{"formula": "tetragonal Au1 O2 Sb1", "sg": "P4mm, no. 99", "xc": "DFT (PBE)", "remark": "without LO-TO splitting", "top optical phonon [cm⁻¹]": 431}
{"formula": "cubic lead titanium oxide", "case": "initialized in Pm-3m symmetry", "xc": "DFT (LDA)", "volume [Å³ per atom]": 11.7, "experiment": "PbTiO3 (P4mm): volume 12.66 Å³/atom (90 K, diffraction)"}
{"formula": "NbSiC2", "sg": "P3m1", "xc": "DFT (LDA)", "density of states within about 0.4 eV of the Fermi level [states/eV per atom]": 0.229}
{"formula": "orthorhombic Al3 Eu1 In1", "sg": "Imma, no. 74", "xc": "PBE+U", "largest spin moment on one atom [μB]": 6.700}